First-principles data

When Ca3CoScO6 (space group R-3c, no. 167) is calculated with a hybrid's calculation of manganese's light (HSE06 ΔSCF on r2SCAN+U's structure, scaled to measurement), the photon energy of Mn(II) emission is 2.248 eV.

We ran a hybrid's calculation of manganese's light (HSE06 ΔSCF on r2SCAN+U's structure, scaled to measurement) on LiMgPO4 (space group Pnma, no. 62) and found that its photon energy of Mn(II) emission is 1.915 eV.

We ran a hybrid's calculation of manganese's light (HSE06 ΔSCF on r2SCAN+U's structure, scaled to measurement) on Mg7Al22O40 (space group Cm, no. 8) and found that its photon energy of Mn(II) emission is 2.339 eV.

We ran a hybrid's calculation of manganese's light (HSE06 ΔSCF on r2SCAN+U's structure, scaled to measurement) on Mg2NCl (space group R-3m, no. 166) and found that its photon energy of Mn(II) emission is 1.93 eV.

We ran a hybrid's calculation of manganese's light (HSE06 ΔSCF on r2SCAN+U's structure, scaled to measurement) on Zn3BeS4 (space group I-42m, no. 121) and found that its photon energy of Mn(II) emission is 2.052 eV.

When Ca6TiO8 (space group Fm-3m, no. 225) is calculated with a hybrid's calculation of manganese's light (HSE06 ΔSCF on r2SCAN+U's structure, scaled to measurement), the photon energy of Mn(II) emission is 1.961 eV.

We ran a hybrid's calculation of manganese's light (HSE06 ΔSCF on r2SCAN+U's structure, scaled to measurement) on Zn2SiS4 (space group I-42m, no. 121) and found that its photon energy of Mn(II) emission is 1.998 eV.

We ran a hybrid's calculation of manganese's light (HSE06 ΔSCF on r2SCAN+U's structure, scaled to measurement) on ZnSiO3 (space group Cmme, no. 67) and found that its photon energy of Mn(II) emission is 2.051 eV.

When hexagonal RbMgF3 (space group P6_3/mmc, no. 194) is calculated with a hybrid's calculation of manganese's light (HSE06 ΔSCF on r2SCAN+U's structure, scaled to measurement), the photon energy of Mn(II) emission is 2.198 eV.

We ran a hybrid's calculation of manganese's light (HSE06 ΔSCF on r2SCAN+U's structure, scaled to measurement) on CsCd2Cl5 (space group Cmcm, no. 63) and found that its photon energy of Mn(II) emission is 1.796 eV.

When perovskite KMgF3 (space group Pm-3m, no. 221) is calculated with a hybrid's calculation of manganese's light (HSE06 ΔSCF on r2SCAN+U's structure, scaled to measurement), the photon energy of Mn(II) emission is 2.073 eV.

When ZnSe is calculated with a hybrid's calculation of manganese's light (HSE06 ΔSCF on r2SCAN+U's structure, scaled to measurement), the photon energy of Mn(II) emission is 2.153 eV.

When Ca6ZrO8 (space group Fm-3m, no. 225) is calculated with a hybrid's calculation of manganese's light (HSE06 ΔSCF on r2SCAN+U's structure, scaled to measurement), the photon energy of Mn(II) emission is 2.102 eV.

When CaGe(BO3)2 (space group R-3, no. 148) is calculated with a hybrid's calculation of manganese's light (HSE06 ΔSCF on r2SCAN+U's structure, scaled to measurement), the photon energy of Mn(II) emission is 2.368 eV.

We ran a hybrid's calculation of manganese's light (HSE06 ΔSCF on r2SCAN+U's structure, scaled to measurement) on Ca4ZnO5 (space group R-3m, no. 166) and found that its photon energy of Mn(II) emission is 1.664 eV.

When Mg2Al2Se4S (space group P-3m1, no. 164) is calculated with a hybrid's calculation of manganese's light (HSE06 ΔSCF on r2SCAN+U's structure, scaled to measurement), the photon energy of Mn(II) emission is 1.734 eV.

We ran a hybrid's calculation of manganese's light (HSE06 ΔSCF on r2SCAN+U's structure, scaled to measurement) on CaZr(BO3)2 (space group R-3) and found that its photon energy of Mn(II) emission is 2.294 eV.

We ran a hybrid's calculation of manganese's light (HSE06 ΔSCF on r2SCAN+U's structure, scaled to measurement) on MgAs2O6 (space group P-31m, no. 162) and found that its photon energy of Mn(II) emission is 2.057 eV.

We ran a hybrid's calculation of manganese's light (HSE06 ΔSCF on r2SCAN+U's structure, scaled to measurement) on tetragonal CaWO4 and found that its photon energy of Mn(II) emission is 2.308 eV.

When ilmenite-type MgGeO3 is calculated with a hybrid's calculation of manganese's light (HSE06 ΔSCF on r2SCAN+U's structure, scaled to measurement), the photon energy of Mn(II) emission is 1.802 eV.

We ran a hybrid's calculation of manganese's light (HSE06 ΔSCF on r2SCAN+U's structure, scaled to measurement) on MgGa2SiN4 (space group I-42m, no. 121) and found that its photon energy of Mn(II) emission is 1.88 eV.

We ran a hybrid's calculation of manganese's light (HSE06 ΔSCF on r2SCAN+U's structure, scaled to measurement) on wollastonite-type CaGeO3 and found that its photon energy of Mn(II) emission is 1.99 eV.

When Mg3MoN4 (space group Pmn2_1, no. 31) is calculated with a hybrid's calculation of manganese's light (HSE06 ΔSCF on r2SCAN+U's structure, scaled to measurement), the photon energy of Mn(II) emission is 2.016 eV.

We ran a hybrid's calculation of manganese's light (HSE06 ΔSCF on r2SCAN+U's structure, scaled to measurement) on orthorhombic CaGe2O5 and found that its photon energy of Mn(II) emission is 2.366 eV.